Computed values

At the rev-vdW-DF2 level, Heusler Pd2HfGa shows a magnetic moment per atom of 0.00 μB per atom. According to hybrid DFT (HSE06), rock-salt rubidium bromide (Fm-3m) has a unit-cell parameter a of 6.973 Å. As measured, it has a = 6.85 Å (rock-salt, 298 K). At the DFT (r2SCAN) level, K2WO4 (potassium orthotungstate) (C2/m) shows a unit-cell parameter a of 12.377 Å, a cell parameter along the b axis of 6.088 Å, a cell parameter along the c axis of 7.536 Å and an angle between the a and c axes of 115.78 deg. As measured, it has a = 12.39, b = 6.105, c = 7.56 Å (crystal structure determination, on the paper's own axes). According to DFT (r2SCAN), FeBr2 (P-3m1) (remark: in its own antiferromagnetic order) has a magnetic moment per atom of 0.00 μB per atom. Experimentally, it has a saturation moment per atom of 1.416 μB (in a saturating field, 4.2 K, magnetization above the metamagnetic transition at 3.15 T). At the PBE+D3 level, O3-LiVO2 shows an E_form of -2.31 eV/atom. According to DFT (PBE), Ba3Bi2TeO9 (P-3c1) has a unit-cell parameter a of 6.260 Å and a cell parameter along the c axis of 15.005 Å. In the lab, it shows a = 6.183, c = 14.864 Å (diffraction). According to DFT (r2SCAN), Heusler Pd2HfAl (Fm-3m) has a P-wave velocity of 4.34 km s⁻¹, a transverse speed of sound of 1.48 km s⁻¹ and a Debye temp. of 197 K. In experiments on it, the Debye temperature is 177 K (cubic Heusler, calorimetric, heat capacity). According to vdW-DF2, MoB-type tungsten monoboride has an elastic modulus C33 of 479 GPa, an elastic modulus C44 of 189 GPa and an elastic modulus C66 of 210 GPa. At the CAM-B3LYP level, tetragonal CsPb2Br5 (I4/mcm) (on the r2SCAN+rVV10 structure) shows a theoretical band-gap energy of 6.51 eV. In experiments on it, the optical gap is 3.4 eV (tetragonal layered, single crystal, UV-vis absorption). At the rVV10 level, L21 Cu2MnAl shows a magnetic moment per atom of 0.86 μB per atom. When Cu2MnAl (Fm-3m) is measured, the saturation moment per atom is 1.02 μB (0 K). According to optB86b-vdW, normal spinel magnesium aluminium oxide has an elastic modulus C33 of 264 GPa, an elastic modulus C44 of 144 GPa and an elastic modulus C66 of 144 GPa. Experimentally, it has a C44 of 154.8 GPa (spinel, 293 K). According to DFT (PBEsol), tetragonal titanium dodecaberyllide has an elastic modulus C33 of 299 GPa, an elastic modulus C44 of 131 GPa and an elastic modulus C66 of 118 GPa. According to MS2, YAB (yttrium aluminium borate) has a unit-cell parameter a of 9.276 Å and a cell parameter along the c axis of 7.216 Å. As measured, YAl3(BO3)4 (R32) has a = 9.295, c = 7.243 Å (huntite type, single crystal, X-ray diffraction). At the BLYP level, BaZnP2O7 (barium zinc diphosphate) (P-1) (remark: of the electrons alone, at long wavelengths) shows a n of 1.68 and a birefringence magnitude of 0.0638. At the MS2 level, antimonselite (diantimony triselenide) shows a cell volume per atom of 27.9 Å3/atom. Measurements on it find a volume of 26.92 Å³/atom (diffraction). At the revTPSS level, YCu (Pm-3m) shows an E_form of -0.18 eV/atom. As measured, YCu (Pm-3m) has a formation enthalpy of -39 kJ/mol, or -0.2 eV/atom.